{"formula": "Na2H2S3O10F2", "sg": "#18", "xc": "r2SCAN+rVV10", "mass per unit volume [g/cm3]": 2.24, "cohesive energy per atom [eV atom⁻¹]": 4.10}
{"formula": "Ni4RbCs3O8", "sg": "#8", "xc": "DFT-r2SCAN", "cell volume per atom [Å3/atom]": 18.4}
{"formula": "Ta2NiSe2S3", "sg": "#63", "xc": "r2SCAN+rVV10", "net spin moment [μB/atom]": 0.00}
{"formula": "VNa2KO4", "sg": "#31", "xc": "DFT-r2SCAN", "net spin moment [μB/atom]": 0.00}
{"formula": "ZnBiO2Cl", "sg": "#11", "xc": "HSE06+D3", "calculated band gap E_g [eV]": 4.62}
{"formula": "PbF2", "sg": "I-42m", "xc": "r2SCAN+rVV10", "cell volume per atom [Å3/atom]": 15.5, "measured": "PbF2 (Fm-3m): volume = 18.02 Å³/atom (diffraction)"}
{"formula": "Sc2BiGdO6", "sg": "#31", "xc": "DFT-r2SCAN", "remark": "the magnetic order is undecided", "maximum local moment m_max [μ_B]": 6.85, "saturation magnetic polarisation J_s [T]": 0.64, "energy change from FM to the most stable non-FM ordering [meV per magnetic atom]": 0.0}
{"formula": "ZrMoGe", "sg": "P-62m", "xc": "DFT-r2SCAN", "cell volume per atom [Å3/atom]": 17.5}
{"formula": "CsInI3", "sg": "R-3", "xc": "r2SCAN+rVV10", "cell volume per atom [Å3/atom]": 44.7}
{"formula": "NHCl4", "sg": "#2", "xc": "HSE06+D3", "enthalpy of formation [eV atom⁻¹]": 0.02}
{"formula": "BeSiO2(SO4)", "sg": "P212121", "xc": "DFT-r2SCAN", "enthalpy of formation [eV atom⁻¹]": -2.24}
{"formula": "KFeO(SeO3)", "sg": "P1", "xc": "DFT-PBE", "calculated band gap E_g [eV]": 0.94}
{"formula": "Ni4GeAs3", "sg": "#194", "xc": "DFT-r2SCAN", "mass per unit volume [g/cm3]": 7.91, "formation energy ΔE_cp relative to the most competing phases [meV per atom]": 2, "cohesive energy per atom [eV atom⁻¹]": 4.17, "total density of states (TDOS) at E_F [per eV per atom]": 0.45}
{"formula": "HfNaTe2", "sg": "#166", "xc": "DFT-r2SCAN", "mass per unit volume [g/cm3]": 6.87, "formation energy ΔE_cp relative to the most competing phases [meV per atom]": 9, "total density of states (TDOS) at E_F [per eV per atom]": 0.50}
{"formula": "TiAs", "sg": "P63/mmc", "xc": "the RPA on formation and cohesion (on PBEsol's orbitals)", "E_coh (RPA) [eV atom⁻¹]": 4.57}
{"formula": "BeCu3I5", "sg": "#21", "xc": "r2SCAN+rVV10", "enthalpy of formation [eV atom⁻¹]": -0.32}
{"formula": "VFe3O6", "sg": "#2", "xc": "r2SCAN+U", "enthalpy of formation [eV atom⁻¹]": -1.86}
{"formula": "HfTaO6B", "sg": "#146", "xc": "DFT-PBE", "cell volume per atom [Å3/atom]": 11.6}
{"formula": "IrPS", "sg": "#31", "xc": "DFT-PBE", "enthalpy of formation [eV atom⁻¹]": -0.72}
{"formula": "Mn2NiBaO6", "sg": "#12", "xc": "DFT-PBE", "cell volume per atom [Å3/atom]": 13.7}
{"formula": "Sc2TlF7", "sg": "#139", "xc": "DFT-r2SCAN", "calculated band gap E_g [eV]": 4.57}
{"formula": "Tc2TaHf", "sg": "#225", "xc": "DFT-r2SCAN", "cell volume per atom [Å3/atom]": 16.5}
{"formula": "Fe2O(AsO4)", "sg": "Pnma", "xc": "r2SCAN+U", "cell volume per atom [Å3/atom]": 12.2}
{"formula": "MnBr2", "sg": "#137", "xc": "r2SCAN+U+rVV10", "maximum local moment m_max [μ_B]": 4.41, "saturation magnetic polarisation J_s [T]": 0.00, "energy change from FM to the most stable non-FM ordering [meV per magnetic atom]": -39.5, "measured": "MnBr2 (CdI2 type, P-3m1): ordered moment = 5 μB (for Mn)"}
{"formula": "AlVFe2", "sg": "#63", "xc": "DFT-r2SCAN", "mass per unit volume [g/cm3]": 6.94, "formation energy ΔE_cp relative to the most competing phases [meV per atom]": 42, "cohesive energy per atom [eV atom⁻¹]": 4.62}
{"formula": "TiFeI4", "sg": "#164", "case": "double counting: fixed, kelvin: 600", "xc": "PBEsol+DMFT at 600 K with a fixed double counting", "DMFT magnetic-ion character of the band-edge states (lesser of the two edge values, 0 if there is no gap or a broad band defines it) [%]": 15}
{"formula": "Nb3CaO6", "sg": "#182", "xc": "DFT-r2SCAN", "mass per unit volume [g/cm3]": 5.13, "cohesive energy per atom [eV atom⁻¹]": 6.69, "total density of states (TDOS) at E_F [per eV per atom]": 0.304}
{"formula": "WZnBa2O6", "sg": "#186", "xc": "DFT-HSE06", "calculated band gap E_g [eV]": 4.74}
{"formula": "Tl2CsSbTe4", "sg": "#121", "xc": "r2SCAN+rVV10", "enthalpy of formation [eV atom⁻¹]": -0.41}
{"formula": "MnF3", "sg": "C2/c", "xc": "r2SCAN+U fit to orders, mean field", "MFA Curie temperature from a fit to different magnetic orderings [K]": 216}
{"formula": "CuGdSi", "sg": "#194", "xc": "DFT-r2SCAN", "mass per unit volume [g/cm3]": 7.21, "formation energy ΔE_cp relative to the most competing phases [meV per atom]": -55, "cohesive energy per atom [eV atom⁻¹]": 4.88, "total density of states (TDOS) at E_F [per eV per atom]": 0.46}
{"formula": "SnInTe", "sg": "#166", "xc": "r2SCAN+rVV10", "mass per unit volume [g/cm3]": 5.62, "formation energy ΔE_cp relative to the most competing phases [meV per atom]": 16, "cohesive energy per atom [eV atom⁻¹]": 3.12, "total density of states (TDOS) at E_F [per eV per atom]": 0.00}